Simulation summary

trigonal Li2Ag4O3 [P-3m1] by SevenNet-0 (machine-learned potential) => lowest optical phonon frequency at Γ (imaginary shown as negative) 37.43 cm⁻¹
rock-salt zinc telluride by DFT-r2SCAN => average DOS within approximately ±0.2 eV of the Fermi level 0.420 states/eV per atom, average electron speed at the Fermi level 6.417 10⁵ m/s
gamma-TiCu [P4/nmm], under 15 GPa by DFT (LDA) => average DOS within approximately ±0.2 eV of the Fermi level 0.537 states/eV per atom, average electron speed at the Fermi level 4.319 10⁵ m/s
Mg3Zn3S5Se [P3m1], -2.25% uniaxial strain along [11-20] by DFT-r2SCAN => computed band gap 2.3 eV
trigonal Sc2Ge2Se5 [P-3m1] by DFT-PBE => reciprocal of the direction-averaged inverse hole effective mass 0.600 m_0
rhombohedral Ga3AlSb3As [R3m] by DFT-PBEsol => volume per atom 27 A^3/atom
rhombohedral lithium thioindate (LiInS2) [R3m] by PET-OMat-S (machine-learned potential) => volume per atom 23 A^3/atom; vs observed: LiInS2 (Pna21): volume = 22.43 Å³/atom (diffraction)
Ag3Cu3SnSb [Pmm2] by DFT-PBE => computed band gap 0.0 eV